Simulation summary

Hf3TiO8 (space group #12), -2.4% (001) biaxial strain, out-of-plane dimension fixed; AK13; calculated minimum direct band gap: 3.213 eV
zirconium orthosilicate (ZrSiO4) (space group #216); DFT-LDA; V/N: 23 A^3/atom [observed: ZrSiO4 (I41/amd): volume 10.90 Å³/atom (diffraction)]
BaTiMnBi2O (space group #47); DFT (PBEsol) (remark: doubtful: it relaxed to a cell whose proportions differ from the given one's by over 8%; without LO-TO splitting); highest Γ-point phonon frequency: 460 1/cm
Mo2B3 (space group #44); HSE12s; electronic DOS in a window of about ±0.2 eV centered on the Fermi energy: 0.268 states/eV per atom
TiSi3C4 (space group #115); DFT (PBEsol); bulk modulus: 205 GPa
CaMg2Pt2 (space group I4/mmm); MACE-MPA-0 (machine-learned potential); GH: 26.76 GPa; aggregate Young's modulus Y (VRH): 71.69 GPa; elastic modulus C11: 95.70 GPa; elastic modulus C12: 51.01 GPa; elastic modulus C13: 63.10 GPa; elastic modulus C33: 145.5 GPa
beta-Si3N4 (space group P63/m), +0.5% biaxial strain in the (0001) plane; r2SCAN meta-GGA; strain along the (0001) plane normal: -0.193 %
AlGa3P2Sb2 (space group C2); r2SCAN meta-GGA; hole effective mass (harmonic mean over directions): 0.204 m0; highest Γ-point phonon frequency of the simulation cell: 421.5 1/cm; enthalpy of mixing ΔH_mix from the I-42d end members Al2PSb and Ga2PSb: 2.652 meV/atom
half-Heusler ZrNiGe (space group F-43m); DFT-LDA; hole effective mass (harmonic mean over directions): 0.606 m0
Mg2Cu3Si (space group #166); MACE-MPA-0 (machine-learned potential); formation energy from the elements: -0.2 eV atom⁻¹
AlB2N3 (space group #119), +1% (001) biaxial strain, out-of-plane dimension fixed; r2SCAN meta-GGA; mean nearest-neighbor separation: 1.660 Å; shortest B–neighbor distance in the first coordination shell: 1.625 Å; maximum first-shell B–neighbour separation r_max: 1.632 Å
CuAlTe2 (space group Pm); DFT-LDA; hole effective mass (harmonic mean over directions): 0.306 m0